Simulation summary

With rVV10, we obtain for C6H4F8N2O6 (space group P-1) (under uniaxial strain of -1.5% in the [100] direction) an average volume per atom of 10.4 Å³ per atom. When unstrained C6H4F8N2O6 (P-1) is measured, the volume is 11.69 Å³/atom (293 K, diffraction).
With MS0, we obtain for titanyl fluoride (TiOF2) (space group P4/mmm) an average volume per atom of 14.1 Å³ per atom.
Calculations on RhSn4 (space group P3121) with r2SCAN yield an average volume per atom of 23.3 Å³ per atom.
With r2SCAN, we obtain for TlIrS2 (space group P63/mmc) an average volume per atom of 20.5 Å³ per atom.
With PBEsol, we obtain for Ag2ZnCl4 (space group C2) an average volume per atom of 24.7 Å³ per atom.
Calculations on Au2SnBi (space group Amm2) with r2SCAN yield an average volume per atom of 24.5 Å³ per atom.
Calculations on CsKGa2Pb2 (space group P4mm) with r2SCAN yield an average volume per atom of 35.4 Å³ per atom.
With PBEsol, we obtain for Pd7Pb (space group Fm-3m) (under an applied pressure of 4 GPa) an average volume per atom of 15.1 Å³ per atom.
With SOGGA, we obtain for HgIn4As4Se (space group R3m) an average volume per atom of 28.1 Å³ per atom.
With PBEsol, we obtain for ZrBi2 (space group Pnma) an average volume per atom of 25.9 Å³ per atom.
Calculations on Ta5Nb (space group P-3m1) (under uniaxial strain of -1.5% in the [0001] direction) with SevenNet-l3i5 (machine-learned potential) yield an average volume per atom of 18.3 Å³ per atom.
With PET-OMat-S (machine-learned potential), we obtain for Cu4Si (space group I4/m) an average volume per atom of 11.9 Å³ per atom.
With MS-B86bl, we obtain for LiAg2NbSe4 (space group P-42m) an average volume per atom of 30.6 Å³ per atom.
With SevenNet-l3i5 (machine-learned potential), we obtain for Pb2SnTiO6 (space group Fm-3m) an average volume per atom of 13.3 Å³ per atom.
Calculations on nickel (Ni) with MEAM (force field) yield an average volume per atom of 10.9 Å³ per atom. Measurements on it find a volume of 10.94 Å³/atom (diffraction).
Calculations on Pt2Ta2SSe7 (space group P3m1) with rev-vdW-DF2 yield an average volume per atom of 21.9 Å³ per atom.